Ta2Si in I4/mcm by HSE06 -> theoretical VBM–CBM gap 0.00 eV [experimental value: band gap 0 eV (metallic, no gap)]
MgScWO4 in Imma by HSE06 -> theoretical VBM–CBM gap 0.00 eV
Sr₂LaTaO₆ in R3̄ by HSE06 -> theoretical VBM–CBM gap 5.20 eV
silicon dioxide (SiO₂) in I4/m by GW (G0W0@r²SCAN) -> theoretical VBM–CBM gap 9.69 eV [experimental value: SiO2 (P3221): optical gap 8.5 eV (the onset of absorption, not the exciton's peak, at 80 K, by optical absorption, on a single crystal)]
CaAlGa₃O₇ in P1, +2% uniaxial strain along [010] by GLLB-SC -> theoretical VBM–CBM gap 5.84 eV
CaFeC in P4/nmm by r2SCAN -> theoretical VBM–CBM gap 0.00 eV
4H-germanium in P6₃/mmc, +1.2% biaxial strain in the (11-20) plane by HSE06 -> theoretical VBM–CBM gap 0.34 eV
Ga₂TeS in P6₃mc, at 4 GPa by DD-r²SCANH -> theoretical VBM–CBM gap 1.29 eV